At the r2SCAN0 level, NaCl-type LiH shows a bulk elastic modulus of 37 GPa. Experiment gives LiH (Fm-3m) a bulk modulus of 32 GPa (polycrystal, 298 K, 7Li isotope, Voigt average of single-crystal constants, ultrasound).
According to optB88-vdW, Li2O (Fm-3m) has a bulk elastic modulus of 83 GPa. When it is measured, the bulk modulus is 89 GPa (room temperature or extrapolated to static limit).
According to r2SCAN, TiN has a total magnetic moment per atom of 0.0 μB per atom.
According to HSE06, Be<sub>4</sub>B (#129) has an E<sub>f</sub> of 0.0 eV atom⁻¹. When it is measured, the formation enthalpy is -18.8 kcal/mol (298 K).
At the r2SCAN+rVV10 level, Heusler Co<sub>2</sub>MnSi shows an atomisation energy per atom of 5.08 eV atom⁻¹.
According to PBE0, Fe<sub>2</sub>(SeO<sub>3</sub>)<sub>3</sub> (#176) has an E<sub>f</sub> of -1.1 eV atom⁻¹. As measured, Fe2(SeO3)3 (phase not stated) has a formation enthalpy of -1.2631 eV/atom (298 K).
According to r2SCAN-L, layered Cs<sub>3</sub>Sb<sub>2</sub>I<sub>9</sub> has an atomic volume of 47 Å³ per atom. In the lab, it shows a volume of 46.04 Å³/atom (diffraction).
According to HSEsol, A15 V<sub>3</sub>Ga (#223) has an a of 4.825 Å. As measured, it has a = 4.816 Å (A15).
At the r2SCANh level, cubic SrF<sub>2</sub> (#225) shows a bulk elastic modulus of 75 GPa. Experimentally, it has a bulk modulus of 70 GPa (fluorite).
According to r2SCAN, ScPd (#221) has an atomic volume of 18 Å³ per atom. In experiments on it, the volume is 17.69 Å³/atom (diffraction).
At the rVV10 level, Ni<sub>2</sub>ZrAl (#225) shows a total magnetic moment per atom of 0.0 μB per atom.
At the r2SCAN0 level, ZnS<sub>2</sub> (#205) shows an a of 5.941 Å. As measured, it has a = 5.954 Å.